compound, symmetry, system, experiment, functional, remark, result
strontium hafnium ruthenium germanide (SrHfRu2Ge2), "Pmn2_1, no. 31", +1% uniaxial strain along [010], -, AM05, -, density of states within about 0.4 eV of the Fermi level 0.605 states/eV per atom
cesium yttrium fluoride (CsYF4), "R-3m, no. 166", -, -, PBEsol, -, shear modulus (Hill average) 24.93 GPa; Young's modulus (Hill average) 64.82 GPa; elastic constant C11 87.53 GPa; elastic constant C12 44.52 GPa; elastic constant C13 32.14 GPa
gold gallium sulfide (AuGaS2), "P-3m1, no. 164", -, -, r²SCAN+SOC, -, density of states within about 0.2 eV of the Fermi level 0.230 states/eV per atom; mean Fermi velocity 3.549 10⁵ m/s
chromium tantalum selenide (CrTaSe4), "Cmmm, no. 65", -, -, PBE, -, density of states within about 0.2 eV of the Fermi level 0.420 states/eV per atom; spin polarisation near the Fermi level 47.19 %; largest spin moment on one atom 2.442 μB
MoReS4, P-6m2, -, -, r2SCAN, -, density of states within about 0.2 eV of the Fermi level 0.398 states/eV per atom; spin polarisation near the Fermi level 60.84 %; largest spin moment on one atom 0.756 μB
K2CaH2Br2, "P4/mmm, no. 123", -, -, r²SCAN+D3(BJ), doubtful, hole mass (harmonic mean over directions) 2.165 m_e
RuNiAl2, P4/mmm, +1.6% biaxial strain in the (001) plane, -, PBEsol, without LO-TO splitting, highest zone-center phonon frequency 401 cm-1
Li2SnN2, P-3m1, "+1.5% uniaxial strain along [0001], other dimensions held", -, TPSS, -, "energy relative to the unstrained cell 1.173 meV/atom; uniaxial stress, positive in tension 2.444 GPa"
LaCoAgSi2, I-4m2, -, -, PET-OMat-S (machine-learned potential), -, shear modulus (Hill average) 55.82 GPa; Young's modulus (Hill average) 141.9 GPa; elastic constant C11 162.8 GPa; elastic constant C12 64.76 GPa; elastic constant C13 80.11 GPa; elastic constant C33 155.2 GPa
Hg2AsBr, R-3m, -, -, PBE, -, lowest optical phonon at the zone centre (negative if imaginary) 15.52 cm⁻¹
C14 TiCr2, "P6_3/mmc, no. 194", -, -, PBE, -, formation energy -0.09 eV/atom
strontium calcium tantalum oxide (Sr2CaTa3O9), "P4/mmm, no. 123", -, -, PBEsol, -, lattice constant a 4.002 Å; lattice constant c 12.05 Å; density 7.758 g/cm³; mean distance to the nearest neighbour 2.166 Å
Sr2HfTiO6, Amm2, -, -, PBE, -, lattice constant a 8.001 Å; lattice constant b 5.765 Å; lattice constant c 5.819 Å; density 6.156 g/cm³; mean distance to the nearest neighbour 2.087 Å; shortest distance from O to its first shell of neighbours 1.859 Å
gold aluminum oxide (AuAlO2), "P3m1, no. 156", -, -, MS2, doubtful, density of states within about 0.2 eV of the Fermi level 0.490 states/eV per atom
WTiSe2Te2, "P-6m2, no. 187", +0.5% biaxial strain in the (0001) plane, -, rev-vdW-DF2, -, lattice constant a 3.538 Å; lattice constant c 13.15 Å; density 7.508 g/cm³; mean distance to the nearest neighbour 2.666 Å; shortest distance from Ti to its first shell of neighbours 2.590 Å; longest distance from Ti to its first shell of neighbours 2.590 Å
Cd2AsI, -, two-dimensional structure, -, LDA, without LO-TO splitting, highest zone-center phonon frequency 231 cm-1
Sr2HfZrN4, C2/m, -, -, AM05, -, calculated band gap 0.20 eV
scandium zinc aluminum oxide (ScZnAlO4), "R3m, no. 160", -1% biaxial strain in the (0001) plane, -, PET-OMAD-S (machine-learned potential), without LO-TO splitting, highest zone-center phonon frequency 683 cm-1
Ba2Fe4P3Br3, Amm2, -3% uniaxial strain along [100], -, PBEsol, -, longest distance from P to its first shell of neighbours 2.352 Å; mean transverse strain 1.153 %
MgGeN2, P-6m2, -, "MgGeN2 (Pna21): band gap 4.28 eV (film, optical transmittance)", PBE+D3(BJ), -, calculated band gap 0.00 eV
intermetallic Ag3Cu2In, "P-6m2, no. 187", +3% biaxial strain in the (0001) plane, -, PW91, -, volume 17.4 Å³/atom
nickel aluminum arsenide (Ni4AlAs3), "P-3m1, no. 164", P-3m1 order with 25% unlike pairs, -, SevenNet-0 (machine-learned potential), -, shear modulus (Hill average) 18.09 GPa; Young's modulus (Hill average) 51.93 GPa; highest zone-centre vibration of the computed cell 267.5 cm⁻¹; energy relative to the P-6m2 order -2.012 meV/atom; Poisson's ratio (Hill average) 0.435
barium rhenium oxide (BaReO3), "P6_3/mmc, no. 194", -, -, PET-OMat-S (machine-learned potential), without LO-TO splitting, highest zone-center phonon frequency 624 cm-1
Mo2SiGe3, Pm, +2% biaxial strain in the (001) plane, -, PET-OMat-S (machine-learned potential), -, volume 16.1 Å³/atom